Simulation summary

Calculations on tetragonal RuAl2 (I4/mmm, no. 139) (ε = -2.25% along [110], all other strain components zero) with MACE-MPA-0 (machine-learned potential) yield a softest optical mode frequency at q = 0 (negative if unstable) of 238.9 cm-1.

With GGA-PBEsol, we obtain for monoclinic ordered Mg0.5Cd0.5Se0.5S0.5 (Pc, no. 7) a static relative permittivity of 10.2.

Calculations on rhombohedral Li3AgCl4 (R3m, no. 160) ((0001)-plane biaxial strain: +2%, cell clamped out of plane) with r²SCAN yield an average nearest-neighbor distance of 2.407 Å, a shortest Li nearest-neighbour distance of 2.377 Å and a distance from Li to its farthest first-shell neighbor of 2.431 Å.

With optB88-vdW, we obtain for rhombohedral Na4SrP2 (R-3m, no. 166) an electron effective mass m* of 0.12 mₑ.

Calculations on rhombohedral K2AuH (R-3m, no. 166) with PET-MAD-S 1.6 (machine-learned potential) yield an E_form of -0.22 eV/atom.

With GGA-PBEsol, we obtain for rhombohedral scandium(III) sulfide (R-3, no. 148) a V/N of 21.1 Å³/atom.

With GGA-PBEsol, we obtain for tetragonal ordered Ir2Ge0.5Si0.5 (P4/mmm, no. 123) a DOS within ~0.2 eV of E_F of 0.858 states/eV per atom, an arithmetic mean of the Voigt and Reuss shear moduli of 58.94 GPa, a polycrystalline Young's modulus (Hill) of 164.5 GPa, a second-order elastic constant C11 of 337.7 GPa, a second-order elastic constant C12 of 262.7 GPa and a second-order elastic constant C13 of 186.6 GPa.

Calculations on magnesium metagermanate ilmenite (-1% uniaxial strain parallel to [0001]) with r²SCAN0 yield a computed direct band gap of 7.272 eV. In experiments on unstrained MgGeO3 (Pbca), the optical gap is 5.68 eV (polycrystal, 295 K, diffuse reflectance).

Calculations on Mg2SnSiN4 (I-42m) (-3% uniaxial strain along [100]) with r²SCAN+D3(BJ) yield a strain energy per atom of 3.617 meV per atom and a longitudinal stress in uniaxial tension (+) or compression (−) of -3.044 GPa.

Calculations on orthorhombic Li2Ga (Cmcm, no. 63) (-2% uniaxial strain parallel to [010]) with r²SCAN+SOC yield a V/N of 15.1 Å³/atom. When unstrained Li2Ga (Cmcm) is measured, the volume is 15.83 Å³/atom (diffraction).

Calculations on rhombohedral ordered Hg0.8Zn0.2Se0.2Te0.8 (R3m, no. 160) with r²SCAN yield a softest optical mode frequency at q = 0 (negative if unstable) of 15.58 cm-1.

Calculations on GeSi2 (I-4m2) (-1.2% uniaxial strain along [001]) with PBEsol on HSE06 bands + SOC yield a μ_p at room temperature (isotropic average) of 3648 cm²/(V s), a μ_p (∥ stress, 300 K) of 3944 cm²/(V s) and an average hole mobility perpendicular to the stress at room temperature of 3500 cm²/(V s).